First-principles data

2H-SnS2, +2.4% shear, axes [0001] and [11-20] by DD-r²SCANH → theoretical E_g (direct) 2.988 eV [lab value: unstrained SnS2 (P-3m1): smallest direct gap = 2.88 eV (optical measurement)]
CuAlSiSe4 (space group I-4, No. 82) by PET-MAD-S 1.6 (machine-learned potential) → G_H 25.94 GPa, Young's modulus (Voigt–Reuss–Hill average) 65.19 GPa, C11 66.94 GPa, C12 23.83 GPa, C13 38.78 GPa, C33 68.60 GPa